Simulation summary

When SiO2 (P3121) (+1.2% biaxial strain in the (0001) plane) is calculated with non-SCC DFTB (tight binding), the V/N is 13 Å3/atom. Experiment gives unstrained SiO2 (P3221) a volume of 12.56 Å³/atom (diffraction).
When Pb4As (I4/mmm) is calculated with MACE-MPA-0 (machine-learned potential), the V/N is 30 Å3/atom.
We ran PBE+U on K3LiMn2F8 (P-3m1) and found that its formation energy from the elements is -2.9 eV per atom.
When Al2BP3 (P3m1) is calculated with TPSS, the calculated electronic band gap is 1.1 eV.
We ran DFT (PBEsol) on Mg4TiSiO8 (P3m1) and found that its volumetric mass density is 3.282 g/cm^3, its ⟨dNN⟩ is 1.821 Å, its lattice parameter along the a axis is 5.976 Å, its c-axis length is 4.926 Å and its average Ti-site bond length (4 nearest neighbors) is 1.819 Å.
We ran MACE-MPA-0 (machine-learned potential) on Cd2PtZn (P4/mmm) (biaxial ε∥ = -3.6%, (001) plane) and found that its strain energy Es is 13.64 meV per atom and its direction-averaged in-plane stress σip (positive for tension) is -3.023 GPa.
We ran EAM (force field) on CoPtW6 (Pm-3) and found that its incompressibility is 271 GPa.
When O5SnW (I4mm) is calculated with r2SCAN+D3(BJ), the formation energy from the elements is -1.8 eV per atom.
When TaPtSe4 (P2/m) is calculated with PBE+D3(BJ), the V/N is 22 Å3/atom.
We ran DFT (PBEsol) on Rh and found that its volumetric mass density is 12.63 g/cm^3, its ⟨dNN⟩ is 2.675 Å, its lattice parameter along the a axis is 3.783 Å and its average Rh-site bond length (12 nearest neighbors) is 2.675 Å. In the lab, it shows a density of 12.4 g/cm³ (fcc, 293 K) and a = 3.8 Å (fcc).
We ran DFT-LDA on ordered Ta0.5Nb0.5P (Imm2) (biaxial ε∥ = -0.5%, (010) plane) and found that its lattice parameter along the a axis is 3.278 Å, its lattice parameter b is 3.321 Å, its c-axis length is 11.19 Å, its volumetric mass density is 9.153 g/cm^3, its ⟨dNN⟩ is 2.499 Å and its minimum first-shell coordination distance d_min of Nb is 2.496 Å.
We ran DFT (PBE) on ordered Ge0.125Si0.875C (R3m) ([0001] axis strained uniaxially by -2%) and found that its lattice parameter along the a axis is 3.121 Å, its c-axis length is 59.92 Å, its volumetric mass density is 3.600 g/cm^3, its ⟨dNN⟩ is 1.878 Å, its minimum first-shell coordination distance d_min of Ge is 1.928 Å and its largest Ge–ligand distance in the first coordination shell is 1.973 Å.
When BaS6SrZr2 (P-6m2) is calculated with DFT (PBEsol), the volumetric mass density is 4.157 g/cm^3, the ⟨dNN⟩ is 2.702 Å, the lattice parameter along the a axis is 6.714 Å, the c-axis length is 6.137 Å and the average Zr-site bond length (6 nearest neighbors) is 2.538 Å.
When Cd2HgS2Se (P3m1) is calculated with DFT (PBEsol), the lattice parameter along the a axis is 4.196 Å, the c-axis length is 10.29 Å, the volumetric mass density is 6.016 g/cm^3, the ⟨dNN⟩ is 2.552 Å, the minimum first-shell coordination distance d_min of S is 2.534 Å and the largest S–ligand distance in the first coordination shell is 2.546 Å.
When AlInPSb (R3m) (biaxial ε∥ = -1%, (0001) plane) is calculated with DFT-LDA, the V/N is 26 Å3/atom.
When a sheet of MoReSe4 is calculated with PW91, the E_vac − EF is 4.3 eV.
We ran DFT (PBEsol) on ordered Mg0.5Zn0.5O (R3m) and found that its isotropic shear modulus μ (Hill approximation) is 42.43 GPa, its aggregate Young's modulus Y (VRH) is 114.9 GPa, its elastic constant C11 is 212.1 GPa, its elastic constant C12 is 103.2 GPa and its elastic constant C13 is 82.51 GPa.
When BiNa6Sb (P-6m2) (under uniaxial strain of +2% in the [0001] direction, other dimensions fixed) is calculated with DFT (PBEsol), the strain energy Es is 1.173 meV per atom and the σ (uniaxial, tension positive) is 0.811 GPa.
When LiGaSTe (R3m) is calculated with DFT (PBEsol), the hole eff. mass (directional harmonic avg.) is 0.309 mₑ.
When CdF4Sn (R-3m) is calculated with SevenNet-0 (machine-learned potential), the softest optical mode frequency at q = 0 (negative if unstable) is 34.83 cm^-1.
When AgCu2Ga (F-43m) (using the AgCu2Al cell parameters) is calculated with DFT (PBE), the near-Fermi-level density of states (DOS, window half-width ≈ 0.2 eV) is 0.275 states/eV per atom and the average Fermi velocity is 11.90 10⁵ m/s.
We ran B3LYP on ordered Si0.5Ge0.5 (Pmma) and found that its calculated direct gap Eg,dir is 1.859 eV.
We ran MACE-MPA-0 (machine-learned potential) on AlGa2O6Sc (R3) and found that its formation energy from the elements is -2.7 eV per atom.
When cubic perovskite BaO3Ti ([001] axis strained uniaxially by +4.5%) is calculated with DFT (PBEsol), the strain energy Es is 17.56 meV per atom and the σ (uniaxial, tension positive) is 9.615 GPa.